Calculated properties

orthorhombic N2SnTi (Ima2) was studied in DFT (PBE), where its hole mass (harmonic mean over directions) equals 0.418 m_e.
Within DFT (PBEsol), monoclinic ordered AlAs0.25Sb0.75 (Cm) (at 0.5 GPa) is found to have a hole mass (harmonic mean over directions) of 0.190 m_e.
Li2Ni3SbO8 (R-3m) (+1.5% biaxial strain in the (0001) plane) was studied in DFT (PBEsol), where its strain normal to the (0001) plane equals -1.058 %.
Within SCAN, rhombohedral AlInO3 (R-3c) is found to have a hole mass (harmonic mean over directions) of 5.017 m_e.
hexagonal BaI2 (P-62m) was studied in PBE+D3(BJ), where its volume equals 41.0 Å³ per atom. In experiments on BaI2 (Pnma), the volume is 42.18 Å³/atom (diffraction).
Within rev-vdW-DF2, tetragonal AlO6Pb2Ta (P4/mmm) is found to have a computed band gap of 1.50 eV.
monoclinic SSeSn (Cc) (+0.8% uniaxial strain along [010]) was studied in DFT (LDA), where its computed smallest direct gap equals 1.360 eV.
Within DFT (LDA), rhombohedral Ge3Pb7Sn4 (R3m) (at 1.5 GPa) is found to have a volume of 31.5 Å³ per atom.